Computed values

| formula | symmetry | system | theory | remark | result | experiment |
|---|---|---|---|---|---|---|
| MgAl2S4 | P-42m | - | r2SCAN+D3(BJ) | - | average volume per atom 21.4 A^3/atom | MgAl2S4 (Pnma): volume 19.10 Å³/atom (diffraction) |
| MgZn₂In₂O₆ | #160 | (11-20) in-plane biaxial strain of -2% | PBEsol | doubtful | static dielectric constant κ 13.2 | - |
| Sn₃Se₄Te₂ | #164 | - | r2SCAN+D3(BJ) | - | mass per unit volume 6.053 g cm⁻³; mean distance to the closest neighbouring atom 2.777 Å; a 3.918 Å; length of lattice vector c 19.13 Å; average distance from the Sn site to its 6 nearest neighbors 2.795 Å | - |
| L12 Fe₃Ge | - | -3% uniaxial deformation along [111] | HSE06 | - | average volume per atom 12.6 A^3/atom | unstrained Fe3Ge (P63/mmc): volume 12.21 Å³/atom (diffraction) |